DFT results

Task: estimate the MACE-MPA-0 (machine-learned potential) result for tetragonal indium orthotantalate in P4̄m2.
Answer: mean atomic volume 12 Å³/atom
As measured, InTaO4 (P2/c) has a volume of 11.98 Å³/atom (diffraction).

Task: estimate the r²SCAN result for AgCu in P4/mmm (-3% uniaxial strain along [001]) (remark: doubtful: the k-mesh, or the interpolation on it, may be too coarse).
Answer: total energy per atom referenced to zero strain 2.659 meV per atom and uniaxial stress (tension positive) -1.164 GPa

Q: What does r²SCAN give for orthorhombic BaPbZr₂O₆ in Pmm2?
A: The heat of formation is -3.1 eV per atom.

Task: estimate the GGA-PBE result for orthorhombic In₆AlGaS₈ in Amm2 ((010)-plane biaxial strain: -2.4%).
Answer: mean atomic volume 27 Å³/atom

Task: estimate the GGA-PBE result for ε-Ag3Sn in Pmmn (+0.75% uniaxial strain along [100]).
Answer: mean atomic volume 19 Å³/atom
Experimentally, unstrained Ag3Sn (Pmmn) has a volume of 18.49 Å³/atom (diffraction).

Q: What does GGA-PBEsol give for hexagonal Ag₃Cd in P6₃/mmc (+1.5% [0001] uniaxial strain)?
A: The mean atomic volume is 17 Å³/atom.

Q: What does GGA-PBE give for Fe2IrPd in P4/mmm?
A: The highest spin moment of any atom is 2.869 μB.

Task: estimate the rev-vdW-DF2 result for hexagonal GeSb4Te7 in P-3m1 (+1% biaxial strain in the (0001) plane) (remark: doubtful: the gap is so narrow that the bands may be crossed or inverted).
Answer: calculated lowest direct bandgap 0.070 eV

Task: estimate the PBE+D3 result for Cu2HgSnS4 in I-4 (remark: doubtful: it includes the strain energy of another functional's geometry).
Answer: heat of formation -0.3 eV per atom

Q: What does PET-OMat-S (machine-learned potential) give for orthorhombic CrMnSi₂ in Pmn2₁?
A: The mean atomic volume is 12 Å³/atom.

Q: What does MACE-MPA-0 (machine-learned potential) give for Sn5Ge3C4 in P3m1?
A: The mean atomic volume is 19 Å³/atom.

Q: What does MACE-MPA-0 (machine-learned potential) give for trigonal B₃AlN₂As₂ in P3m1 (remark: without LO-TO splitting)?
A: The highest Γ-point phonon frequency is 825 1/cm.

Task: estimate the GGA-PBE result for trigonal V₆PN₂ in P3̄1m ([112̄0]–[11̄00] shear strain: +2.25%).
Answer: electronic density of states near the Fermi level (within about 0.2 eV) 0.724 states/eV per atom

Q: What does GGA-PBE give for InAlO3 in C2/m (at 6 GPa)?
A: The calculated lowest direct bandgap is 2.701 eV.

Task: estimate the revPBE+D3(BJ) result for hexagonal K₁₀N₃Br in P6̄m2 (remark: doubtful: it includes the strain energy of another functional's geometry).
Answer: heat of formation 0.1 eV per atom

Q: What does PBE+D3(BJ) give for CdSnS2 in R3m (-0.75% uniaxial strain along [1-100]) (remark: doubtful)?
A: The mean electronic dielectric constant ε∞ is 9.268 and the long-wavelength index of refraction (isotropic average) is 3.044.